Simulation summary

PET-OMat-S (machine-learned potential) predicts that calcite-type InBO3 has an atomic volume of 10.9 Å3/atom. In experiments on InBO3 (R-3c), the volume is 10.36 Å³/atom (296 K, diffraction).
DFT (PBEsol) gives Mo3Rh in Pm-3n (-0.75% biaxial strain in the (110) plane) an atomic volume of 14.8 Å3/atom.
DFT (PBEsol) predicts that LaAuPb in P63mc, no. 186 has an atomic volume of 26.3 Å3/atom.
EAM (force field) predicts that Ag7Au2 in I4/mmm has an atomic volume of 16.9 Å3/atom.
MACE-MPA-0 (machine-learned potential) gives HfRuFeGe in F-43m, no. 216 an atomic volume of 14.4 Å3/atom.
DFT (PBEsol) gives Cu2Cr3VS8 in R-3m, no. 166 an atomic volume of 16.3 Å3/atom.
DFT (LDA) gives Al3GaS4F4 in P3m1, no. 156 an atomic volume of 17.9 Å3/atom.
DFT (r2SCAN) gives LaScAg2Cd2P4 in P3m1, no. 156 an atomic volume of 21.0 Å3/atom.
hybrid DFT (HSE06) gives BeCu3O4 in P-43m an atomic volume of 9.9 Å3/atom.
DFT (r2SCAN) gives LuScNi2Ga4 in Amm2, no. 38 an atomic volume of 15.8 Å3/atom.
PET-OMat-S (machine-learned potential) predicts that wurtzite BeO in P63mc, no. 186 (uniaxial strain ε = -1.2% along [1-100]) has an atomic volume of 7.0 Å3/atom. When unstrained BeO (P63mc) is measured, the volume is 6.90 Å³/atom (diffraction).
DFT (PBEsol) gives Ba5Hg in C2/m, no. 12 an atomic volume of 49.6 Å3/atom.